Calculated properties

Calculations on rutile zinc fluoride (+0.8% uniaxial strain along [100]) with HSE06@PBE yield a theoretical smallest valence-to-conduction band gap at the same k-point of 6.103 eV. In the lab, unstrained ZnF2 (P42/mnm) shows a band gap of 7.0 eV.
Calculations on ordered InGa₀.₅Al₀.₅O₃ (P6̄m2, hexagonal) with PBE+D3 (remark: doubtful: it includes the strain energy of another functional's geometry) yield a formation energy from the elements of -2.01 eV atom⁻¹.
With PBEsol+U, we obtain for LiLaVO₄ (P4/nmm, tetragonal) (no spin) an energy relative to the ferromagnetically initialized configuration of 482.8 meV per V atom.
With MACE-MPA-0+D3(BJ) (machine-learned potential), we obtain for Sb₂S₃ (antimony trisulfide) (C2/m, monoclinic) (+3% biaxial strain in the (001) plane) a V/N of 24.7 Å³ per atom. When unstrained Sb2S3 (Pnma) is measured, the volume is 24.41 Å³/atom (diffraction).
With LAK, we obtain for BiMn₂VO₇ (Cm, monoclinic) (-1% biaxial strain in the (001) plane) an electron effective mass m* of 1.22 mₑ.
With DFT-PBE, we obtain for Ge2STe (P4/mmm) a lattice parameter a of 4.068 angstrom, a lattice parameter c of 5.755 angstrom, a ρ_calc of 5.317 g/cm^3, a mean NN distance of 2.876 angstrom, a shortest bond length from Te to its first coordination sphere of 2.876 angstrom and a distance from tellurium to the furthest atom in its first coordination sphere of 2.877 angstrom.
Calculations on In3GaSe3S (P3m1) (+1.6% biaxial strain in the (0001) plane, other dimensions held) with PET-OMAD-S+D3(BJ) (machine-learned potential) yield a ΔE vs. the undeformed cell of 3.961 meV atom⁻¹ and an avg. in-plane stress (+ = tension) of 1.524 GPa.
With PET-MAD-S 1.6 (machine-learned potential), we obtain for ordered Sn₁.₅Ge₀.₅Pb (Imm2, orthorhombic) a lowest zone-centre optic mode frequency (negative when imaginary) of 24.24 cm^-1.
With DFT-PBEsol, we obtain for PbSrTi₂O₆ (Fm3̄m, cubic) (-1% uniaxial strain along [001]) a V/N of 11.9 Å³ per atom.
With SevenNet-l3i5 (machine-learned potential), we obtain for ordered Hf₀.₂₅Zr₀.₇₅S₂ (I4̄2m, tetragonal) (remark: without LO-TO splitting) an ω_max(Γ) of 360 cm^-1.
Calculations on B₄P₃N (P4̄3m, cubic) with DFT-PBEsol yield a V/N of 10.0 Å³ per atom.
With SevenNet-0 (machine-learned potential), we obtain for Mg4HfTiO8 (P2221) (+2.4% biaxial strain in the (001) plane) a ΔE vs. the undeformed cell of 7.507 meV atom⁻¹ and an avg. in-plane stress (+ = tension) of 4.247 GPa.
Calculations on a two-dimensional structure of CdPbO₂ (+2% biaxial strain in its plane) with DFT-PBE yield an electron effective mass m* of 0.64 mₑ.
With DFT-r2SCAN, we obtain for Pb2HfTiO6 (I4mm) a formation energy from the elements of -2.71 eV atom⁻¹.
Calculations on HfWN₂ (P6̄m2, hexagonal) (+2.4% uniaxial strain along [0001], other dimensions held) with DFT-PBEsol yield a mean NN distance of 2.206 angstrom, a shortest bond length from W to its first coordination sphere of 2.153 angstrom and a distance from tungsten to the furthest atom in its first coordination sphere of 2.153 angstrom.
Calculations on Hf₃NbO₈ (Cmmm, orthorhombic) with DFT-PBE yield a formation energy from the elements of -3.10 eV atom⁻¹.
With HSE06@PBE, we obtain for LiOH (lithium hydroxide) (P4/nmm, tetragonal) (-0.75% uniaxial strain along [100]) a theoretical smallest valence-to-conduction band gap at the same k-point of 6.159 eV.
Calculations on CoNi₂Si₆ (Immm, orthorhombic) (-1% biaxial strain in the (001) plane) with MACE-MPA-0 (machine-learned potential) yield a V/N of 13.1 Å³ per atom.
Calculations on ordered In₀.₂Ga₀.₆Al₀.₂N (Cm, monoclinic) with DFT-PBE yield a shortest bond length from N to its first coordination sphere of 1.884 angstrom and a distance from nitrogen to the furthest atom in its first coordination sphere of 2.173 angstrom.
Calculations on BiPSeTe₂ (R3m, rhombohedral) with PBE+D3(BJ) yield a B0 of 43 GPa.
With DFT-PBE, we obtain for TiMoSi₂ (Pmc2₁, orthorhombic) (+2.25% biaxial strain in the (100) plane, other dimensions held) a mean NN distance of 2.534 angstrom, a shortest bond length from Ti to its first coordination sphere of 2.581 angstrom and a distance from titanium to the furthest atom in its first coordination sphere of 2.703 angstrom.
Calculations on zinc-blende ZnS (F-43m) (+1.6% biaxial strain in the (001) plane) with DFT (LDA) yield a V/N of 18.8 Å³ per atom. When unstrained ZnS (F-43m) is measured, the volume is 19.09 Å³/atom (diffraction).
Calculations on SnGeSi2O8 (P1) (+1.5% uniaxial strain along [001], other dimensions held) with DFT-r2SCAN yield an electron effective mass m* of 0.70 mₑ.
Calculations on Ge₂SbGaTe₅ (P3m1, trigonal) (P3m1 order with 10% unlike pairs) with DFT-r2SCAN (remark: doubtful: it includes the strain energy of another functional's geometry) yield a total energy with respect to the P3m1 configuration with 20% unlike-atom pairs of 3.791 meV atom⁻¹.
Calculations on ordered Ga₀.₇₅Al₀.₂₅Te₀.₁₂₅Se₀.₈₇₅ (P3m1, trigonal) (-0.5% biaxial strain in the (10-10) plane) with HSE06@PBE yield a theoretical smallest valence-to-conduction band gap at the same k-point of 1.299 eV.
With PET-OMAD-S+D3(BJ) (machine-learned potential), we obtain for W2S3Se (Cm) a V/N of 17.1 Å³ per atom.
With DFT-PBEsol, we obtain for WNb₃ (R3̄m, rhombohedral) (on the lattice of WMo3) a D(E) averaged from about 0.2 eV below to about 0.2 eV above EF of 0.932 states/eV per atom and a Fermi-surface average of vF of 6.465 10⁵ m/s.
With PBE+D3(BJ), we obtain for ordered W₀.₅Mo₀.₅S₀.₅Se₁.₅ (Cm, monoclinic) (-2.4% biaxial strain in the (100) plane) a theoretical smallest valence-to-conduction band gap at the same k-point of 1.024 eV.
With DFT-PBE, we obtain for ordered Cd₀.₂Zn₀.₈S₀.₈Te₀.₂ (R3m, rhombohedral) a lattice parameter a of 3.983 angstrom, a lattice parameter c of 50.06 angstrom, a ρ_calc of 4.561 g/cm^3 and a mean NN distance of 2.419 angstrom.
Calculations on rocksalt silver bromide (Fm3̄m, cubic) (+1% biaxial strain in the (111) plane, other dimensions held) with PET-MAD-S 1.6+D3(BJ) (machine-learned potential) yield a lowest zone-centre optic mode frequency (negative when imaginary) of 78.51 cm^-1.
Calculations on a two-dimensional structure of WS₂ (tungsten disulfide) with DFT-r2SCAN yield a conduction band minimum below the vacuum level of 4.00 eV.
With DFT-PBEsol, we obtain for Rb₃La₂P₃ (R3̄m, rhombohedral) a ρ_calc of 2.995 g/cm^3, a mean NN distance of 3.057 angstrom, a lattice parameter a of 9.025 angstrom, a lattice parameter c of 14.79 angstrom and a ⟨dNN⟩ (La site, 3-fold coordination) of 2.739 angstrom.